Calculated properties

Compound	Space group	System	Theory	Remark	Result	measured
orthorhombic TiNb	Cmmm	-	PET-OMat-S (machine-learned potential)	-	volume 18 Å³ per atom	-
TiSi2	-	(001) film, about 8 Å thick, with Hf for the outermost Ti	DFT (PBE)	-	work function 3.6 eV	-
LaNiSi	I41md	-	DFT (PBE)	-	formation energy -0.7 eV per atom	-
monoclinic Au2Sc3CsTe6	C2/m	(110) facet, 4.0 Å film	optB88-vdW	-	ionization energy 5.1 eV	-
tetragonal Ti2ZrHf2N5	I4/mmm	-	DFT (PBEsol)	-	volume 11 Å³ per atom	-
monoclinic Zn2MgO3	Cm	neutral oxygen self-interstitial, 36-atom cell	HSE06@PBE	-	calculated widest gap near the Fermi level 3.416 eV; calculated gap between filled and empty levels 3.416 eV	Zn2MgO3 (alloy, P63mc): band gap = 3.99 eV (film, optical transmission)
trigonal ordered WS0.5Se1.5	P-3m1	neutral tungsten-site vacancy (next to 6 Se), 36-atom cell	PBE+D3(BJ)	doubtful	net spin moment of the cell 0.251 μB; largest spin moment on one atom 0.021 μB	-
β-Ge3N4	P63/m	(0001) surface, 6.2 Å film	DFT (PBEsol)	-	ionization energy 6.3 eV	-